Calculated properties

CuAuInAlTe4 (I-4), +1.6% biaxial strain in the (110) plane
functional: r²SCAN
atomic volume: 30.7 Å³ per atom

InVO4 (Cmcm), at 5 GPa
functional: HSE
unit-cell parameter a: 5.702 angstrom
unit cell dimension b: 8.288 angstrom
lattice parameter c: 6.539 angstrom
density ρ: 4.939 g/cm^3
mean nearest-neighbour distance: 1.758 angstrom
minimum distance from In to its nearest neighbors: 2.121 angstrom
lab value: InVO4 (Cmcm): a = 5.733, b = 8.501, c = 6.559 Å (powder XRD, on the paper's own axes); InVO4 (phase not stated) at ambient pressure: density = 4.61 g/cm³ (crystalline phase)